Calculated properties

Formula  Symmetry  Case  Theory  Remark  Result  experimental value
HfS3  P21/m  Li substituting for Hf, 1 in 8  DD-r²SCANH  -  calculated widest gap near the Fermi level 0.756 eV; calculated gap between filled and empty levels 0.408 eV; net spin moment of the cell 1 μB; largest spin moment on one atom 0.247 μB  undoped HfS3 (ZrSe3 type, P21/m): optical gap 2.8 eV (optical absorption)
Ba2F2BrI  P4mm  neutral bromine vacancy, 24 atoms per supercell  GGA-PBEsol  -  calculated widest gap near the Fermi level 3.432 eV; calculated gap between filled and empty levels 0.496 eV  -
Ga4CaO7  C2/c  -  r²SCAN+D3(BJ)  -  calculated widest gap near the Fermi level 3.368 eV; calculated gap between filled and empty levels 3.368 eV  -
Bi2S3O12  C2/c  -  GGA-PBEsol  -  calculated widest gap near the Fermi level 4.376 eV; calculated gap between filled and empty levels 4.376 eV  -
ilmenite-type ZnGeO3  R-3  Nb substituting for Zn, 1 in 8  vdW-DF2  doubtful: the moment doesn't fit the electron count, so bands are partly filled on this k-mesh  calculated widest gap near the Fermi level 2.478 eV; calculated gap between filled and empty levels 0.000 eV  -
Cu2ZnSiSe3Te  Cm  -  HSE  -  calculated widest gap near the Fermi level 1.354 eV; calculated gap between filled and empty levels 1.354 eV  -
SbTe  P-3m1  -  B3PW91  doubtful  calculated widest gap near the Fermi level 0.352 eV; calculated gap between filled and empty levels 0.352 eV  -
tetragonal perovskite strontium hafnate  -  magnesium atom occupying a hafnium lattice site, 1 of 8 replaced  GGA-PBEsol  -  calculated widest gap near the Fermi level 4.235 eV; calculated gap between filled and empty levels 0.000 eV  undoped SrHfO3 (cubic perovskite, Pm-3m): band gap 6.1 eV
HgCa2I4  R-3m  -  GW (G0W0 from r²SCAN)  -  calculated widest gap near the Fermi level 5.388 eV; calculated gap between filled and empty levels 5.388 eV  -
M-type GdTaO4  C2/c  Bi substituting for Ta, 1 in 4  r²SCAN  -  calculated widest gap near the Fermi level 2.440 eV; calculated gap between filled and empty levels 2.440 eV  -
Al3In2As5  Cm  -  r²SCAN  -  calculated widest gap near the Fermi level 1.401 eV; calculated gap between filled and empty levels 1.401 eV  -
Al3PO7  R3m  neutral oxygen vacancy (4-fold site), 33 atoms per supercell  GGA-PBEsol  -  calculated widest gap near the Fermi level 4.249 eV; calculated gap between filled and empty levels 4.249 eV  -
HgSrAs2O7  P-1  sulfur atom occupying an oxygen lattice site (site 3 of 7), doped with 7.14% sulfur  evGW0@r²SCAN  -  calculated widest gap near the Fermi level 3.392 eV; calculated gap between filled and empty levels 3.392 eV  -
Hg5Be2Te7  Cm  -  HSE  -  calculated widest gap near the Fermi level 0.352 eV; calculated gap between filled and empty levels 0.352 eV  -
Cd2SiO4 (cadmium orthosilicate)  Fddd  neutral silicon vacancy, 28 atoms per supercell  HSE  doubtful  calculated widest gap near the Fermi level 0.913 eV  -
ZnCd7Se5Te3  Pm  neutral antisite zinc on the tellurium sublattice (site 3 of 3), 32 atoms per supercell  HSE  -  calculated widest gap near the Fermi level 0.621 eV; calculated gap between filled and empty levels 0.621 eV  -
thortveitite-type indium disilicate  -  -  PBEsol+D3  -  calculated widest gap near the Fermi level 2.819 eV; calculated gap between filled and empty levels 2.819 eV  -
A-gadolinium oxide  -  molybdenum atom occupying a gadolinium lattice site, 1 of 12 replaced  HSE  doubtful  calculated widest gap near the Fermi level 3.415 eV  undoped Gd2O3 (Ia-3): band gap 5.2 eV
Cd6SSeTe4  P3m1  -  HSE12  -  calculated widest gap near the Fermi level 1.354 eV; calculated gap between filled and empty levels 1.354 eV  -
Ga6InAs7  R3  neutral interstitial copper, 28 atoms per supercell  HSE  -  calculated widest gap near the Fermi level 0.966 eV; calculated gap between filled and empty levels 0.000 eV  -
Zn2CdMg2O5  C2  neutral magnesium vacancy, 30 atoms per supercell  r²SCAN  -  calculated widest gap near the Fermi level 1.658 eV; calculated gap between filled and empty levels 0.000 eV  -
Mg2OS  Pmmn  -  GGA-PBEsol  -  calculated widest gap near the Fermi level 3.164 eV; calculated gap between filled and empty levels 3.164 eV  -
Al2In3P5  C2  gallium atom occupying an indium lattice site (site 1 of 2), doped with 11.1% gallium  HSE  -  calculated widest gap near the Fermi level 2.373 eV; calculated gap between filled and empty levels 2.373 eV  Al2In3P5 (alloy, P63mc): band gap 2.23 eV (nanostructure, 300 K, photoluminescence)
corundum-type indium oxide  -  -  HSE  -  calculated widest gap near the Fermi level 2.743 eV; calculated gap between filled and empty levels 2.743 eV  band gap 3.0 eV (corundum type, approximate)